Computed values

## Ti2GeO3 in P-6m2
DFT-PBEsol results
theoretical VBM–CBM gap: 0.00 eV

## Zn2Sc2O5 in P63/mmc, -0.75% biaxial strain in the (11-20) plane
MACE-MPA-0 (machine-learned potential) results
mean atomic volume: 12.5 Å3/atom

## BaPb2Sn3O9 in P4/mmm, +3% biaxial strain in the (001) plane, other dimensions held
DFT-PBE results
remark: doubtful
E_strain: 23.39 meV/atom

## Mo3Co2Ni in Cmmm, on the lattice of Fe3Co2Ni
DFT-PBE results
average DOS within approximately ±0.2 eV of the Fermi level: 1.077 states/eV per atom

## Ti2Ni in Fd-3m
PET-MAD-S 1.6 (machine-learned potential) results
mean atomic volume: 14.8 Å3/atom
measured: volume 15.11 Å³/atom (diffraction)

## HfPtS4 in P2/m, +1.6% biaxial strain in the (100) plane
PBE+D3(BJ) results
unit-cell parameter a: 5.554 Å
cell parameter along the b axis: 3.647 Å
c-axis lattice parameter: 5.956 Å
ρ_calc: 6.913 g cm⁻³
avg. NN distance rNN: 2.448 Å
shortest Pt–X distance (X in the first shell): 2.423 Å

## Mg3SiGe2N6 in P31c
DFT-PBEsol results
ρ_calc: 3.945 g cm⁻³
avg. NN distance rNN: 1.820 Å
unit-cell parameter a: 5.487 Å
c-axis lattice parameter: 10.67 Å

## Ca8Sb4OH2 in I4/mmm
DFT-PBEsol results
mean atomic volume: 23.5 Å3/atom

## LiFeNb2O6 in Pmm2, at 8 GPa
DFT-r2SCAN results
average DOS within approximately ±0.2 eV of the Fermi level: 0.200 states/eV per atom
spin polarisation of the electronic states near the Fermi level: -70.87 %
largest on-site spin moment: 3.382 μ_B

## Ag3Cu2NiSn2 in Pmm2, -2.25% biaxial strain in the (001) plane
DFT-r2SCAN results
average DOS within approximately ±0.2 eV of the Fermi level: 0.328 states/eV per atom
E_strain: 6.706 meV/atom
average in-plane stress (tensile positive): -2.691 GPa

## LiLaCdP2 in Pmmm, at 2.5 GPa
DFT-PBEsol results
unit-cell parameter a: 3.939 Å
cell parameter along the b axis: 4.047 Å
c-axis lattice parameter: 5.814 Å
ρ_calc: 5.738 g cm⁻³
avg. NN distance rNN: 2.599 Å
shortest Cd–X distance (X in the first shell): 2.674 Å

## ilmenite-type MgSnO3 in R-3
GW (G0W0@PBEsol) results
theoretical minimum direct band gap: 4.747 eV

## Ru3Ir in Imm2, -0.8% biaxial strain in the (100) plane
DFT-PBE results
mean atomic volume: 13.8 Å3/atom

## tungsten mononitride (WN) in P63mc
DFT-PBEsol results
C13: 258.3 GPa
C33: 694.1 GPa
C44: 59.63 GPa
νH: 0.392
longitudinal acoustic velocity (polycrystalline average): 5.443 km/s
S-wave velocity of the polycrystalline material: 2.296 km/s

## Ge3Si5 in Cmm2, -1.6% uniaxial strain along [010]
Tersoff (force field) results
mean atomic volume: 20.8 Å3/atom

## chromium(III) nitride (CrN) in I4/mmm, -1% uniaxial strain along [001]
r²SCAN+rVV10 results
remark: doubtful
average DOS within approximately ±0.4 eV of the Fermi level: 0.138 states/eV per atom

## Ge2SSe in Pmn21
HSE06@PBE results
theoretical VBM–CBM gap: 1.26 eV
measured: Ge2SSe (alloy, Pnma): band gap 1.28 eV (optical absorption)

## zinc-blende ZnS in F-43m
MACE-MPA-0+D3(BJ) (machine-learned potential) results
mean atomic volume: 19.5 Å3/atom
measured: volume 20.51 Å³/atom (diffraction)

## TiAlAs in Fdd2, +1.2% biaxial strain in the (001) plane
MS2 results
average DOS within approximately ±0.2 eV of the Fermi level: 0.340 states/eV per atom

## B2AlP2As in P3m1, +2.4% uniaxial strain along [0001]
TPSS results
mean atomic volume: 15.6 Å3/atom

## In3AlP2As2 in Cm, +2% biaxial strain in the (001) plane
HSE06@PBE results
theoretical minimum direct band gap: 1.081 eV

## KNa3In2Al2 in P-4m2, +1% uniaxial strain along [110], other dimensions held
PBE+D3 results
average DOS within approximately ±0.2 eV of the Fermi level: 0.203 states/eV per atom

## W2TaN3 in Immm
DFT-PBEsol results
ΔEf: -0.33 eV/atom

## YSc2In2N5 in Cmcm
DFT-r2SCAN results
ΔEf: -1.21 eV/atom